Calculated properties

Q: What does GGA-PBEsol give for zinc blende GaP?
A: The shear modulus (Hill average) is 53.17 GPa, the Young's modulus (Hill average) is 132.1 GPa, the elastic constant C11 is 134.9 GPa, the elastic constant C12 is 60.63 GPa, the elastic constant C44 is 67.63 GPa and the Poisson's ratio (Hill average) is 0.242.
Experiment gives it a shear modulus of 56.5 GPa, a Young's modulus of 142.9 GPa (zincblende, isotropic polycrystal average), a C11 of 141.2 GPa (single crystal, 300 K), a C12 of 62 GPa (zincblende, 300 K), a C44 of 70.33 GPa (single crystal, 300 K) and a Poisson's ratio of 0.31 (single crystal).

Task: estimate the PET-OMat-S (machine-learned potential) result for cubic Co4Fe4MnSi4V3 in P-43m.
Answer: shear modulus (Hill average) 99.59 GPa, Young's modulus (Hill average) 260.3 GPa, highest zone-centre vibration of the computed cell 398.6 cm⁻¹, energy of mixing from VFeCoSi and MnFeCoSi in the F-43m structure -3.394 meV/atom, Poisson's ratio (Hill average) 0.307 and longitudinal speed of sound in a polycrystal 7.029 km/s

Q: What does LAK give for a (100)-oriented surface of tetragonal O2Zr in P42/nmc (9.1 Å film)?
A: The ionization potential is 5.39 eV.

Q: What does GGA-PBEsol give for a (11-20)-oriented surface of rhombohedral Pb3S2Se3Sn2 in R-3m (6.4 Å film)?
A: The electron affinity is 4.10 eV.

Q: What does GGA-PBE give for orthorhombic AsCo in Pnma?
A: The lattice constant a is 5.264 Å, the lattice constant b is 3.495 Å and the lattice constant c is 5.860 Å.
In the lab, it shows a = 5.28 Å (orthorhombic MnP-type, 300 K, Pnma setting, powder XRD, on the paper's own axes).

Task: estimate the HSE result for a (11-20)-oriented surface of rhombohedral InO4ScZn in R3m (8.5 Å film).
Answer: ionization potential 6.31 eV

Q: What does BLYP+D3 give for a Hg atom occupying a Ga lattice site (site 1 of 2) in monoclinic AlGa2In3N6 in Cm (1 in 6) (remark: doubtful: a missing or small moment may come from starting with too little spin, or none)?
A: The net spin moment of the cell is 0.000 μB and the largest spin moment on one atom is 0.000 μB.

Q: What does DFT-LDA give for a slab cut parallel to the (100) plane of GeHfSi3Ti (about 9 Å thick (on the ordered crystal's own axes), with Pd for the outermost Ge)?
A: The density of states within about 0.2 eV of the Fermi level is 0.568 states/eV per atom.

Task: estimate the optB88-vdW result for a 2D sheet of trigonal SSeW in P-3m1 (2 layers).
Answer: hole mass (harmonic mean over directions) 1.161 m_e

Q: What does GGA-PBEsol give for a (100)-oriented surface of orthorhombic As4HfZr in Pmn21 (3.7 Å film) (remark: doubtful)?
A: The density of states within about 0.2 eV of the Fermi level is 0.225 states/eV per atom.

Q: What does HSE give for a (10-10)-oriented surface of Na3As-type Li3P (3.6 Å film)?
A: The computed smallest direct gap is 1.482 eV.

Task: estimate the MACE-MPA-0 (machine-learned potential) result for the (100) surface of In5P4As in I-4m2 (6.4 Å film).
Answer: surface energy 0.55 J/m2